- As2O5Ti (Cc): r2SCAN+rVV10 ΔH_f -1.98 eV atom⁻¹
- CaGaGe (P6_3/mmc): DFT-r2SCAN width of the hyperbolic energy window 0.00 eV, C* 2, perceptual lightness L* 77, CIELAB red–green component 1, yellowness (b*) 1, minimum principal-axis plasma energy ħω_p,min 1.84 eV
- anhydrous lithium hydroxide (P4/nmm): HSE06+D3 calculated E_g^dir 6.29 eV, density 1.62 g/cm3, formation energy with respect to competing phases 12 meV atom⁻¹ [measured: density = 1.46 g/cm³ (293 K)]
- BaCu2Sb2 (I4/mmm): r2SCAN+rVV10 density 7.23 g/cm3, formation energy with respect to competing phases 7 meV atom⁻¹, crystal binding energy relative to isolated atoms 3.77 eV atom⁻¹, electronic DOS g(E_F) 0.23 per eV per atom
- Zr3O (P6322): r2SCAN+rVV10 net magnetization 0.00 Bohr magnetons per atom
- AgLuSe2 (R3m): r2SCAN+rVV10 calculated E_g^dir 1.94 eV
- SbSnTe (P-3m1), wavelength: 300, thickness: 10: DFT-PBEsol yellowness (b*) -1, C* 2, fraction of incident solar radiation absorbed by a flat surface 29 %, T_vis (daylight, 10 nm thick film) 12 %, width of the hyperbolic energy window 0.00 eV, ΔR between polarizations at 300 nm 0 points
- BeCN2 (I-4m2): DFT-HSE06 calculated band gap 4.91 eV
- F4GaLi (Cmmm): r2SCAN+U volume 10.4 Å3/atom
- P2ScZr (R-3m): DFT-r2SCAN density 4.43 g/cm3, formation energy with respect to competing phases 7 meV atom⁻¹, crystal binding energy relative to isolated atoms 5.75 eV atom⁻¹, electronic DOS g(E_F) 0.38 per eV per atom
- TlIF4 (C2/m): DFT-HSE06 net magnetization 0.00 Bohr magnetons per atom
- HNaO4SiZn (P2_12_12_1): DFT-r2SCAN density 3.27 g/cm3, formation energy with respect to competing phases -5 meV atom⁻¹, crystal binding energy relative to isolated atoms 4.78 eV atom⁻¹
- lead(II) selenite (R3m): G₀W₀@r2SCAN (with r2SCAN's spin-orbit coupling added) calculated min. direct gap (G0W0, incl. SOC) 3.83 eV, calculated G0W0+SOC direct–fundamental gap difference 0.00 eV
- AlKTe2 (I-42d): GW (G₀W₀@r2SCAN) calculated band gap 3.59 eV
- cesium tetrabromopalladate (P4/mmm): an independent-particle absorption spectrum (r2SCAN+rVV10, shifted to HSE06's gap) 589 nm birefringence 0.252, n at 589 nm 1.82, calculated offset of the absorption edge above E_g 0.75 eV
- AuGa9 (R32): DFT-r2SCAN fraction of incident solar radiation absorbed by a flat surface 18 %, plasmonic FOM (−Re ε/Im ε) at 633 nm 1.17, spectral reflectance at 633 nm 82 %, T_vis (daylight, 10 nm thick film) 12 %, ΔR between polarizations at 633 nm 10 points, imaginary part of the interband dielectric function averaged over 800–2500 nm 93.8
- ScRh2H3 (Imm2): DFT-r2SCAN volume 9.7 Å3/atom
- YGaH (Cmcm): DFT-r2SCAN density 5.59 g/cm3, formation energy with respect to competing phases 40 meV atom⁻¹, electronic DOS g(E_F) 0.32 per eV per atom
- Be4NiTi (P-6m2): DFT-r2SCAN net magnetization 0.00 Bohr magnetons per atom
- NaO8P2Sb (C2/m): r2SCAN+rVV10 lowest zone-centre optical mode frequency 71 cm⁻¹, max. Gamma-point phonon frequency (incl. LO/TO splitting) 1319 cm⁻¹
- SnTaO3F (Cc): r2SCAN+rVV10 net magnetization 0.00 Bohr magnetons per atom
- antimony selenide iodide (Pnma): r2SCAN+rVV10 (remark: without LO-TO splitting) top zone-centre optical mode 226 cm⁻¹ [measured: SbSeI (Pnma): highest zone-centre phonon = 206 cm⁻¹ (film, Raman scattering)]
- perovskite bismuth indate (Pna2_1): DFT-HSE06 calculated band gap 4.23 eV
- barium silicide (I4_1/amd): r2SCAN+rVV10 volume 25.5 Å3/atom [measured: BaSi2 (P-3m1): volume = 25.20 Å³/atom (diffraction)]
- RbNaTiO3 (C2/c): DFT-r2SCAN calculated E_g^dir 4.14 eV
- MgScSn (I4/mmm): DFT-r2SCAN lowest principal value of ρ_e-ph at 300 K from the r2SCAN functional 17.97 μΩ cm, r2SCAN electrical resistivity anisotropy ratio (max/min) 2.36, phonon-limited resistivity at 77 K from the Ziman formula (r2SCAN) 3.17 μΩ cm, temperature coefficient of the phonon-limited resistivity at 300 K in r2SCAN 0.367 % per K, τ_Drude (300 K, r2SCAN) 24.7 fs, Drude plasma frequency calculated with r2SCAN 2.98 eV
- Y7Ir2Se2 (Imm2): r2SCAN+rVV10, for the best-conducting or the mean polarisation lowest plasmon excitation energy (polarization-averaged or polarized along the best-conducting direction) 14.90 eV
- Li2PtH (R-3m): phonons alone in r2SCAN, at 300 K electron λ_mfp (300 K, r2SCAN) 23.2 nm
- GeInO6Sb (P4_2nm): DFT-HSE06 net magnetization 0.00 Bohr magnetons per atom
- FeAs2P2 (C2221): DFT-HSE06 calculated band gap 1.52 eV
- GeI3Li (R3c): r2SCAN+rVV10 lowest zone-centre optical mode frequency 4 cm⁻¹, max. Gamma-point phonon frequency (incl. LO/TO splitting) 239 cm⁻¹, average frequency ω_avg of the polar lattice vibrations 4 cm⁻¹
- Cl6MgRa2 (I4/m): r2SCAN+rVV10 volume 26.3 Å3/atom